Calculations on MnCo3Se4 [P-43m] with LDA (remark: doubtful) yield a V/N of 17.2 Å3/atom.
With PBEsol+DMFT, we obtain for Al₂C₂MoTa₃ [P3m1, no. 156] a largest screened d-shell local moment in the paramagnetic phase of 0.041 μB, a largest unscreened (instantaneous) d-shell local moment of 1.745 μB and a QP mass enhancement of 1.031.
Calculations on AuCl₂IK₂Rb₂ [P2/m, no. 10] with PBEsol yield a V/N of 37.5 Å3/atom.
Calculations on AgAu₃ [Pmm2, no. 25] (under 1.5 GPa pressure) with r2SCAN yield a V/N of 17.3 Å3/atom.
With AM05, we obtain for CaMo₂O₄ [I4₁/amd, no. 141] a net magnetic moment μ of 0.00 Bohr magnetons per atom.
Experiment gives Ba2Bi3 (Immm) a band gap of 0 eV (a metal, no gap). Calculations on Ba₂Bi₃ [Immm, no. 71] with HSE06 yield a calculated energy gap of 0.00 eV.
Calculations on Mg3ZrTi2Pd6 [Immm] with PBEsol yield an enthalpy of formation of -0.63 eV/atom.
Calculations on HfO₈TiZr₂ [Pm, no. 6] with r2SCAN yield a V/N of 19.9 Å3/atom.
Calculations on Cu₂GeNiS₄ [I-4, no. 82] with r2SCAN yield an enthalpy of formation of -0.41 eV/atom.
With LDA (VWN), we obtain for δ′-NbN [P63/mmc] a density of states within about 0.2 eV of the Fermi energy of 0.211 states/eV per atom and an avg. Fermi velocity vF of 4.440 10⁵ m/s.
Calculations on AgCl₆Cs₂Rh [P-3m1, no. 164] with PBEsol yield a static εr of 6.9.
With r2SCAN, we obtain for AgAl₆Cu [P4/mmm, no. 123] a density of states within about 0.2 eV of the Fermi energy of 0.349 states/eV per atom.
With PBEsol+DMFT, we obtain for Pb₂S₃Se₃Ti [P3m1, no. 156] a largest screened d-shell local moment in the paramagnetic phase of 0.039 μB, a largest unscreened (instantaneous) d-shell local moment of 1.424 μB and a QP mass enhancement of 1.008.
As measured, ZnP2 (P43212) has a smallest direct gap of 2.46 eV (at an unstated temperature). With PBEsol, we obtain for alpha-ZnP2 [P43212] a calculated minimum direct band gap of 1.454 eV.
With PBEsol, we obtain for InTe₂Y [R-3m, no. 166] a V/N of 31.9 Å3/atom.
Calculations on O₅Sc₂Sn [Cmc2₁, no. 36] with HSE06 yield a calculated minimum direct band gap of 3.615 eV.
Calculations on LaNaTe₂ [R3m, no. 160] with PET-MAD-S 1.6 (machine-learned potential) yield an arithmetic mean of the Voigt and Reuss shear moduli of 9.00 GPa, a Hill-averaged Young's modulus of 24.43 GPa, a c11 of 53.57 GPa, a c12 of 16.93 GPa, a c13 of 15.59 GPa and a c33 of 53.97 GPa.
With GW (G0W0 from r²SCAN), we obtain for BeHg₃SeTe₃ [Pmm2, no. 25] a calculated minimum direct band gap of 0.505 eV.
Calculations on AgZn2AlS4 [I-42m] with LDA yield a me* of 0.18 m_e.
Calculations on CsRbHCl [R3m] (+0.8% biaxial strain in the (0001) plane) with PBEsol yield an energy relative to the unstrained structure of 0.253 meV/atom and a mean in-plane normal stress in the tension-positive convention of 0.151 GPa.
With MACE-MPA-0 (machine-learned potential), we obtain for AgI₆LiPb₂ [R3, no. 146] a bulk modulus of 17 GPa.
With AM05, we obtain for AgMgAsS4 [I-4] an enthalpy of formation of -0.35 eV/atom.
With PBEsol, we obtain for Al₃Co₄Si₄ [I-43m, no. 217] a density of states within about 0.4 eV of the Fermi energy of 0.399 states/eV per atom.
Calculations on Cu2MgSiSe2Te2 [C2] with PET-MAD-S 1.6 (machine-learned potential) yield an enthalpy of formation of -0.49 eV/atom.